Simulation summary

CrIr3 (Pm-3m), vanadium substitutional on Cr, substitution level 1/8 by PBEsol+DMFT -> largest paramagnetic-state d-shell local moment at long times 1.104 Bohr magnetons, largest equal-time local magnetic moment of any d shell 2.276 Bohr magnetons
Pb4CdS5 (I4) by r2SCAN meta-GGA -> CBM effective mass 0.23 mₑ
eulytite (bismuth orthosilicate), Cd_Si, substitution level 1/6 by DFT-LDA (remark: doubtful: the moment doesn't fit the electron count, so bands are partly filled on this k-mesh) -> theoretical maximum gap around the Fermi energy 3.485 eV, theoretical ε(lowest unoccupied) − ε(highest occupied) 0.000 eV; vs experiment: undoped Bi4Si3O12 (I-43d): optical gap = 4.35 eV (single crystal, transmission cut-off wavelength)
TaNi (P4/nmm) by DFT (PBEsol) -> atomic volume 14.1 A^3/atom
ordered Si0.5Ge0.125Sn0.375 (P3m1) by r2SCAN meta-GGA -> density of electronic states g(E) within roughly 0.4 eV on either side of the Fermi level 0.066 states/eV per atom
Pt2PdSi4 (R-3m), Au_Pt, substitution level 1/8 by optB86b-vdW (remark: doubtful: it includes the strain energy of another functional's geometry) -> substitutional energy 1.74 eV
Sc6Sn2Si (P-62m), (10-10) facet, 6.6 Å thick film by DFT-LDA -> electron work function 3.83 eV
Ge2Bi2Se5 (Cm), (010) surface, 8.6 Å film by HSEsol -> conduction band minimum below the vacuum level 4.30 eV
MnPd8 (I4/mmm), neutral Pd vacancy (next to 2 Mn and 10 Pd), 27-atom cell, Mn-rich by DFT (PBEsol) -> formation enthalpy 1.46 eV
Mg6Bi2N (Fm-3m), neutral Mg_Bi, calculated in a cell of 36 atoms by HSE12s -> density of electronic states g(E) within roughly 0.4 eV on either side of the Fermi level 0.160 states/eV per atom
YAlSi (I4_1md), (110) facet, 7.2 Å thick film by DFT (PBEsol) -> density of electronic states g(E) within roughly 0.2 eV on either side of the Fermi level 0.453 states/eV per atom
Ir3Rh3Al2 (Pmmm) by r2SCAN meta-GGA -> density of electronic states g(E) within roughly 0.4 eV on either side of the Fermi level 0.851 states/eV per atom
LaAu2In (P6_3/mmc), (11-20) facet, 12.0 Å thick film by MACE-MPA-0 (machine-learned potential) -> surface formation energy 0.77 J m⁻²
MnRh2Ga (Fm-3m), (110) facet, 8.4 Å thick film by r²SCAN+rVV10 -> density of electronic states g(E) within roughly 0.2 eV on either side of the Fermi level 0.649 states/eV per atom, spin polarisation in the vicinity of the Fermi level 31.95 %, maximum site-projected spin moment 4.202 Bohr magnetons
In5N2AsSb2 (Cm), (010) facet, 4.0 Å thick film by HSE06 hybrid DFT (remark: doubtful: it includes the strain energy of another functional's geometry) -> surface formation energy 0.30 J m⁻²
SnSeTe (Pnma) by AM05 -> density of electronic states g(E) within roughly 0.4 eV on either side of the Fermi level 0.238 states/eV per atom
Y6FeSb2 (P-62m), Sn_Sb, dopant: Sn, 25% by HSE06 hybrid DFT -> density of electronic states g(E) within roughly 0.4 eV on either side of the Fermi level 0.546 states/eV per atom, spin polarisation in the vicinity of the Fermi level 18.87 %, net μ_spin per cell 0.496 Bohr magnetons, maximum site-projected spin moment 2.889 Bohr magnetons
NbSiSe (P4/nmm) by HISS+SOC -> theoretical band gap 0.00 eV
Ag2ZnSiO4 (I-4) by MACE-MPA-0+D3(BJ) (machine-learned potential) -> atomic volume 13.2 A^3/atom; vs experiment: Ag2ZnSiO4 (Pc): volume = 12.98 Å³/atom (diffraction)
W3Mo4 (I4/mmm), neutral V_W (next to 4 Mo and 4 W), calculated in a cell of 35 atoms by HISS -> density of electronic states g(E) within roughly 0.4 eV on either side of the Fermi level 0.401 states/eV per atom
MoP2 (Cmc21) by r2SCAN meta-GGA -> density of electronic states g(E) within roughly 0.4 eV on either side of the Fermi level 0.158 states/eV per atom
orthorhombic CsAgCl2, (001) facet, 5.5 Å thick film by DFT-LDA (remark: doubtful: it includes the strain energy of another functional's geometry) -> surface formation energy 0.23 J m⁻²
PdPtSi2 (Pmn2_1) by HSE06 hybrid DFT -> B0 183 GPa
RbK2TeH (P4/mmm) by PET-OMat-S (machine-learned potential) -> polycrystalline shear modulus in the Voigt-Reuss-Hill approximation 7.90 GPa, polycrystalline Young's modulus (Hill) 19.84 GPa, C11 27.91 GPa, C12 10.91 GPa, C13 5.61 GPa, C33 23.12 GPa
Y2Ni2Sn (P4/mbm), (100) surface, 3.6 Å film by WC -> electron work function 2.38 eV
Sc3Rh2Al (P4/mmm), (101) facet, 12.3 Å thick film by MACE-MPA-0 (machine-learned potential) -> surface formation energy 1.68 J m⁻²
RuPtZnAl (F-43m), (110) facet, 8.5 Å thick film by rev-vdW-DF2 -> electron work function 5.06 eV
NaSi5Ge (Cmc2_1) by DFT (PBEsol) -> atomic volume 19.3 A^3/atom
CeNi2Si2 (I4/mmm), (100) facet, 4.0 Å thick film by HISS -> density of electronic states g(E) within roughly 0.2 eV on either side of the Fermi level 0.969 states/eV per atom
Ga2AlP2As (P3m1) by HSE06 hybrid DFT -> theoretical maximum gap around the Fermi energy 2.001 eV, theoretical ε(lowest unoccupied) − ε(highest occupied) 2.001 eV
Y2Fe2CSn2 (C2/m), (010) facet, 4.1 Å thick film by r2SCAN meta-GGA -> electron work function 4.15 eV
LuAgTe2 (P-421m), (100) surface, 10.3 Å film by r2SCAN meta-GGA -> surface formation energy 0.47 J m⁻²